First-principles data

ilmenite lithium niobate, (0001)-plane biaxial strain: -0.5% by r2SCAN → lattice parameter a 5.183 Å, lattice constant c 14.24 Å, calculated density 4.446 g cm⁻³, mean nearest-neighbour distance 1.931 Å, shortest center-to-vertex distance in the Li coordination polyhedron 2.130 Å, distance from lithium to the furthest atom in its first coordination sphere 2.242 Å; vs observed: unstrained LiNbO3 (R-3): a = 5.212, c = 14.356 Å (powder, Powder X-ray Rietveld refinement); unstrained LiNbO3 (R3c): density 4.7 g/cm³ (single crystal, Li-deficient)
orthorhombic Ga$_3$B$_2$P$_5$ [Imm2] by r²SCAN+rVV10 → CBM effective mass 0.31 m0
rhombohedral AcCsSeTe [R3m], uniaxial [0001] strain of -0.8% by PBEsol → volume per atom 40.5 Å^3/atom
orthorhombic strontium peroxide [Immm], uniaxial [100] strain of -2% by HSE06 → lattice parameter a 4.124 Å, lattice constant b 4.503 Å, lattice constant c 4.923 Å, calculated density 4.345 g cm⁻³, mean nearest-neighbour distance 1.837 Å, shortest center-to-vertex distance in the O coordination polyhedron 1.477 Å; vs observed: unstrained SrO2 (tetragonal, I4/mmm): density 4.78 g/cm³ (298 K)
hexagonal Tl$_3$CO$_3$F [P6$_3$/m] by SG4 → CBM effective mass 0.90 m0
tetragonal CuAg$_2$Pd$_5$ [I4/mmm] by EAM (force field) → B$_0$ 166 GPa
WRh4 [I4/m] by LDA → computed bandgap 0.00 eV
rhombohedral IrLa$_2$Ca [R3m], at 6 GPa by PBEsol → lowest Γ-point phonon frequency excluding acoustic modes (imaginary reported as negative) 72.77 cm^-1
hexagonal Mo$_5$WC$_6$ [P-6m2] by OFR2 → volume per atom 10.3 Å^3/atom
rhombohedral Y$_3$N$_2$ [R-3m], lattice parameters set to Sc$_3$N$_2$ values by HISS → computed bandgap 0.00 eV
CaLa2SnN [P4/mmm] by PET-MAD-S 1.6 (machine-learned potential) → formation energy -1.15 eV per atom
rhombohedral CrBaF$_6$ [R-3m] by HSEsol → maximum local spin moment 2.005 μB
cubic AlB$_3$N$_4$ [P-43m] by PET-OMAD-S (machine-learned potential) (remark: without LO-TO splitting) → highest phonon wavenumber at q = 0 (without LO–TO splitting) 1035 cm^-1
tetragonal Ir$_3$MnV$_2$ [P4/mmm] by PBEsol+DMFT → max. long-lived d moment (PM state) 3.422 μB, largest instantaneous d-shell magnetic moment 3.612 μB
rhombohedral In$_2$C$_3$N$_6$ [R-3c] by r2SCAN → formation energy -0.07 eV per atom
rutile SnO2 [P42/mnm] by PBEsol+D3(BJ)-ATM+SOC → volume per atom 12.0 Å^3/atom; vs observed: volume 11.92 Å³/atom (diffraction)
tetragonal yttrium lithium fluoride [P4/mmm] by PBEsol → volume per atom 12.0 Å^3/atom; vs observed: LiYF4 (I41/a): volume 11.93 Å³/atom (diffraction)
Cu2MgSiSeTe3 [Cm] by PBEsol → lowest Γ-point phonon frequency excluding acoustic modes (imaginary reported as negative) 44.68 cm^-1
HgGa4P4Te [R3m] by LDA → average DOS within approximately ±0.2 eV of the Fermi level 0.085 states/eV per atom
PbSi4C3Ge2 [Cm] by PBEsol → computed bandgap 0.00 eV
rhombohedral ReCaF$_6$ [R-3], (11-20)-plane biaxial strain: -2% by HSE06 → net spin moment 0.38 μ_B/atom
KTiO3 [C2/m] by vdW-DF-cx (remark: doubtful) → CBM effective mass 1.31 m0
K4SnPbSe2Te2 [Pm] by PBEsol+D3(BJ) → computed bandgap 0.91 eV
orthorhombic boron nitride [Fmm2], (010)-plane biaxial strain: +2% by r²SCAN+rVV10 (remark: doubtful: two programs disagree under rev-vdW-DF2) → energy difference ΔE with respect to the unstrained lattice 23.24 meV per atom